Task: estimate the HSE06 hybrid DFT result for orthorhombic SrAlTaO5 (Cmme).
Answer: calculated E_gap 5.39 eV

Task: estimate the r2SCAN meta-GGA result for hexagonal LaNiIr4 (P-6m2).
Answer: magnetization M 0.00 Bohr magnetons per atom

Q: What does r2SCAN meta-GGA give for hexagonal Rb2Nb3Re3Te6 (P-6)?
A: The magnetization M is 0.00 Bohr magnetons per atom.

Q: What does r²SCAN+rVV10 give for rhombohedral MnPtO3 (R-3)?
A: The volume is 11.2 Å^3/atom.

Task: estimate the r²SCAN+D4 result for orthorhombic NO2Br (Pmmn).
Answer: magnetization M 0.00 Bohr magnetons per atom

Task: estimate the DFT (PBE) result for hexagonal SrRu3Rh3As4 (P-6m2).
Answer: formation enthalpy -0.50 eV/atom

Task: estimate the PBE, unrelaxed result for tetragonal TaMoCl7 (P4_2/mmc).
Answer: mean altermagnetic splitting ⟨ΔE⟩ (GGA-PBE) 0.236 eV, largest altermagnetic band splitting calculated with PBE 0.76 eV, current spin polarization P along the most favorable direction (DFT-PBE) 67 % and maximum site-resolved magnetic moment calculated with PBE 1.56 μB

Q: What does r²SCANh give for monoclinic Li3TlO2 (P2_1/m)?
A: The magnetization M is 0.00 Bohr magnetons per atom.

Q: What does r²SCAN+rVV10 give for cubic KOsO3 (Fd-3m)?
A: The calculated min. direct gap is 0.69 eV.

Q: What does r2SCAN meta-GGA give for CaWMoO7 (P1)?
A: The modulus of elasticity in shear is 41 GPa and the Young's modulus E is 103 GPa.

Task: estimate the r2SCAN meta-GGA result for trigonal LiVTe2 (P-3m1).
Answer: magnetization M 0.51 Bohr magnetons per atom

Q: What does r2SCAN meta-GGA give for α-strontium metatantalate?
A: The volume is 13.2 Å^3/atom.
Experimentally, it has a volume of 13.12 Å³/atom (diffraction).

Task: estimate the G0W0 with the Wannier-Mott model (from r²SCAN) result for olivine-type Mg2SiS4 (Pnma).
Answer: lowest direct exciton energy (G0W0+BSE) 4.74 eV

Q: What does r²SCAN+U give for orthorhombic Na2NiCl4 (Cmmm)?
A: The volume is 23.3 Å^3/atom.

Q: What does r²SCAN+U give for low-temperature 2H-barium manganite?
A: The ρ is 5.79 g/cc and the decomposition energy (negative if stable) is -27 meV per atom.
Experiment gives BaMnO3 (β, hexagonal, P63/mmc) a density of 6.07 g/cm³ (pycnometry).

Task: estimate the r2SCAN meta-GGA result for rhombohedral Co3InSnS2 (R-3m).
Answer: magnetization M 0.00 Bohr magnetons per atom